DFT (PBEsol) gives the Hf₃CSb(100) surface (space group Cmcm) (3.5 Å film) a surface formation energy of 2.15 J/m2. SevenNet-0 (machine-learned potential) predicts that AgCuF₃ (space group Pnma) has a heat of formation of -1.28 eV per atom. rMS-RPBEl gives S substituting for O (2-fold site) in PdHgRh2O6 (space group Cmmm) (1 in 18) (remark: doubtful: it includes the strain energy of another functional's geometry) a substitutional energy of 1.23 eV. r2SCAN+SOC predicts that the (001) surface of RhSb (space group Pnma) (9.5 Å film) (remark: doubtful: it includes the strain energy of another functional's geometry) has a surface formation energy of 1.01 J/m2. rev-vdW-DF2 predicts that orthorhombic SiSe₂ (space group Ibam) has a heat of formation of -0.37 eV per atom. Experimentally, it has a formation enthalpy of -180 kJ/mol, or -0.61 eV/atom (298 K, thermochemical tables). MS0 gives the point defect V_Al (q = 0) (site 3 of 3) in AgAl₆ (space group R3̄m) (28-atom cell) a DOS near EF (about ±0.4 eV) of 0.346 states/eV per atom. DFT (PBEsol) gives Cl substituting for Te (site 2 of 6) in Be3CdZn2Te6 (space group P3m1) (1 in 24) (remark: doubtful: the moment doesn't fit the electron count, so bands are partly filled on this k-mesh) a net μ_spin per cell of 0.556 μB and a maximum atom-resolved spin moment of 0.046 μB. HSE06 hybrid DFT predicts that MgCdZnSe₃ (space group Imm2) has a calculated band gap of 2.28 eV. r2SCAN+D3(BJ)-ATM predicts that the point defect Pt_Zr (q = 0) (site 1 of 2) in Zr₂SnPtSe₈ (space group P3m1) (36-atom cell, from the pure elements) (remark: doubtful: it includes the strain energy of another functional's geometry) has a formation enthalpy of 4.21 eV. HSE06 hybrid DFT gives a sheet of CoI3 (space group R-3) (2 layers) an ionisation energy of 6.03 eV. r2SCAN meta-GGA gives the Mg₂B(112̄0) surface (space group P3̄m1) (9.4 Å film) a WF of 3.83 eV. HSE06 hybrid DFT predicts that the AlHfNbO₆(100) surface (space group P4₂nm) (9.3 Å film) has a CBM depth below vacuum of 4.47 eV.